Calculated properties

formula, space group, case, expt., method, remark, total magnetic moment per atom [μB/atom]
Li₄VO₄, I4̄, -, -, DFT-LDA, -, 0.11
cubic perovskite KNiF₃, Pm3̄m, "biaxial ε_∥ = +0.75%, (001) plane", -, PBEsol+U, not the ground state, 0.40
CoZn₄O₅, P3m1, -, -, r²SCAN, -, 0.30
RuFe₂Ni, P4/mmm, -, -, GGA-PBE, -, 1.70
Cs2NaFeF6, Fm-3m, -4.5% biaxial strain in the (001) plane, -, GGA-PBEsol, -, 0.50
CuFeMnO₄, Imma, -, -, GGA-PBE, -, 0.85
CaLaCrO₄, Cmcm, -, -, PBE+U, -, 0.00
siderite (FeCO₃), R3̄c, "biaxial ε_∥ = +2%, (112̄0) plane", -, GGA-PBEsol, -, 0.80
NiN₆H₁₂O₄, C2/m, [010] axis strained uniaxially by +2.4%, -, rev-vdW-DF2, -, 0.09
VP2O7, P21, -, -, GGA-PBE, -, 0.10
Ti₃Co₃Ge₂Si, P6̄2m, "biaxial ε_∥ = +1%, (0001) plane", -, GGA-PBE, -, 0.11
WCoGe, P6̄2m, -, -, BLYP, -, 0.28
Fe₂Ni₃, I4/mmm, -, "Fe0.4Ni0.6 (alloy, Fm-3m): saturation moment per atom = 1.5 μB (magnetisation)", GGA-PBEsol, -, 1.52
spinel ZnCr₂S₄, -, -, "saturation moment per atom = 0.8571 μB (single crystal, in a saturating field, 1.5 K, pulsed-field magnetisation)", PW91, -, 0.86
Sb2RuFeO6, R3, -, -, HSE, doubtful, 0.40
PVO3, P4mm, at 5 GPa, -, GGA-PBE, -, 0.24